## SrMnBi₂ (I-4m2, No. 119), uniaxially strained by +0.75% along [110]
DFT-r2SCAN results
max. atomic spin moment m_s: 4.097 Bohr magnetons
measured: SrMnBi2 (I4/mmm): ordered moment = 3.75 μB (for Mn, at 10 K, by neutron diffraction, on a single crystal)

## Ba₂LaTaO₆ (R-3, No. 148), +2% biaxial strain parallel to (0001), zero out-of-plane strain
DFT-PBEsol results
⟨d_NN⟩: 2.209 angstrom
distance from barium to the closest atom in its first coordination shell: 2.768 angstrom
distance from barium to the furthest atom in its first coordination sphere: 3.203 angstrom

## ordered Sn₀.₁₂₅Si₀.₃₇₅Ge₀.₅ (P3m1, No. 156)
GFN1-xTB (tight binding) results
V/N: 24.2 Å3/atom

## ordered Mg₀.₅Zn₀.₅Se (Cm, No. 8), uniaxially strained by -1.2% along [001]
DFT-PBEsol results
conduction-band effective mass: 0.14 m_0

## Ca2FeNbO6 (P4/mmm)
DFT-PBE results
density of states within about 0.2 eV of the Fermi energy: 0.277 states/eV per atom
spin polarization near the Fermi level: -37.31 %
max. atomic spin moment m_s: 3.281 Bohr magnetons

## PdNi6 (Immm)
DFT-PBEsol results
distance from nickel to the furthest atom in its first coordination sphere: 2.799 angstrom

## BiSbSe₃, two-dimensional structure
DFT (LDA) results
remark: doubtful
ionization potential: 5.67 eV

## rutile SnO₂, uniaxially strained by -0.75% along [100]
SevenNet-l3i5 (machine-learned potential) results
softest optical mode frequency at q = 0 (negative if unstable): 110.9 1/cm

## PtIr₂NiSi₄ (Pm, No. 6)
DFT (LDA) results
density of states within about 0.2 eV of the Fermi energy: 0.205 states/eV per atom

## Mn₂PtPd₅ (P4/mmm, No. 123), constrained to the Mn₂PtNi₅ lattice
DFT-PBEsol results
total magnetic moment per atom: 0.96 μB per atom

## MoWAl (I4mm, No. 107)
optB88-vdW results
density of states within about 0.2 eV of the Fermi energy: 0.786 states/eV per atom
Fermi-surface average of v_F: 3.479 10⁵ m/s

## NiSi (Pmmn)
SCAN results
remark: doubtful: it includes the strain energy of another functional's geometry
relative energy E_rel (reference: P213 structure): -39.20 meV atom⁻¹